Computed values

formula & space group & case & theory & result & lab value \\
\hline
NiLa$_2$SiSe$_6$ & P4/mmm & lattice parameters set to La$_2$NiSiS$_6$ values & DFT-r2SCAN & near-Fermi-level density of states (DOS, window half-width ≈ 0.2 eV) 0.340 states/eV per atom & - \\
CdHgS2 & P-4m2 & - & BLYP & average volume per atom 28.3 Å³/atom & - \\
cubic ZrBaO$_3$ & - & +2.4% [111] uniaxial strain & revPBE & lowest Γ-point phonon frequency excluding acoustic modes (imaginary reported as negative) 68.36 cm-1 & - \\
MgTe & Fm$\bar{3}$m & (001) biaxial strain, ε = +0.5% & HSE06@PBE & calculated E$_g$^dir 3.061 eV & unstrained MgTe (F-43m): band gap 3.5 eV (quoted in the Experimental column of Table 1) \\
LiNbO3-type MgSiO$_3$ & - & -0.8% [1$\bar{1}$00] uniaxial strain & MACE-MPA-0 (machine-learned potential) & energy relative to the unstrained structure 0.644 meV/atom; σ (uniaxial, tension positive) -3.014 GPa & - \\
GeSiCSn & P3m1 & ε = -2.4% along [11$\bar{2}$0], all other strain components zero & DFT-PBE & mean nearest-neighbour distance 2.105 angstrom; minimum first-shell distance around C 1.913 angstrom; longest C–neighbour distance in the first coordination sphere 1.913 angstrom & - \\
orthorhombic NiTiSi & Pnma & (010) biaxial strain, ε = -1% & DFT-PBEsol & longest Si–neighbour distance in the first coordination sphere 2.609 angstrom; strain component in the direction normal to (010) 0.923 % & - \\
ordered Cd$_{0.5}$Zn$_{0.5}$O & P3m1 & (0001) biaxial strain, ε = -1.5% & DFT-PBEsol & lattice constant a 3.332 angstrom; unit cell dimension c 17.14 angstrom; volumetric mass density 6.344 g/cm3; mean nearest-neighbour distance 2.026 angstrom; minimum first-shell distance around Zn 1.932 angstrom; longest Zn–neighbour distance in the first coordination sphere 2.019 angstrom & - \\
wurtzite InSb & - & - & DFT-PBE & average volume per atom 36.5 Å³/atom & InSb (F-43m): volume 34.12 Å³/atom (diffraction) \\
Al$_2$In$_2$PAs$_3$ & Cm & - & PET-OMAD-S (machine-learned potential) & average volume per atom 24.7 Å³/atom & - \\
YInTeSe & Ima2 & - & DFT-r2SCAN & average volume per atom 30.2 Å³/atom & - \\
rock salt TiN & Fm$\bar{3}$m & +0.8% [001] uniaxial strain & PET-MAD-S 1.6 (machine-learned potential) & average volume per atom 9.6 Å³/atom & unstrained TiN (Fm-3m): volume 9.51 Å³/atom (diffraction) \\
AlInSc$_2$O$_6$ & Cm & - & DFT-PBE & calculated E$_g$^dir 3.036 eV & - \\
MoNb & Pm$\bar{3}$m & lattice parameters set to WMo values & DFT-r2SCAN & near-Fermi-level density of states (DOS, window half-width ≈ 0.2 eV) 0.529 states/eV per atom; average band velocity magnitude at E$_F$ 9.196 10⁵ m/s & - \\
PbNbPCl & - & sheet & DFT-PBE & mean nearest-neighbour distance 2.560 angstrom; thickness between the outermost atoms 5.943 angstrom; lattice constant a 3.359 angstrom; ⟨d⟩ from the Nb site to its 6 NNs 2.525 angstrom & - \\
NiO & Fm$\bar{3}$m & (110) biaxial strain, ε = -3% & MACE-MPA-0 (machine-learned potential) & average volume per atom 9.2 Å³/atom & unstrained NiO (Fm-3m): volume 9.08 Å³/atom (diffraction) \\